DFT results

[PBEsol] rhombohedral Sc3NaS4(01-15) (R-3m): E_surf = 0.67 J/m²
[r2SCAN] tetragonal SiS2 (I-42d): cell volume per atom = 44.5 Å³ per atom [experimental value: SiS2 (Ibam): volume = 24.96 Å³/atom (diffraction)]
[r2SCAN] ScNiZn (Cmcm): r2SCAN resistivity of a square wire of width 8 nm at 300 K = 21.1 μΩ cm
[r2SCAN] trigonal Al4Zn7Ag(01-12) (P-3m1): WF = 4.26 eV
[r²SCAN, without spin-orbit coupling, over all directions] orthorhombic Mg7NaK6H8F13 (Pmm2): average electron effective mass = 0.80 m_e
[r2SCAN] HfVN3 (P63/mmc), (0001) surface: E_surf = 1.17 J/m²
[r2SCAN] orthorhombic BeMg3S4 (Pmn2_1): ρ_calc = 2.14 g/cm³, energy relative to the most stable decomposition products = 51 meV per atom, cohesive energy per atom = 4.11 eV/atom
[r2SCAN] cubic GaIn8Ag3 (Pm-3m): bulk modulus B0 = 53 GPa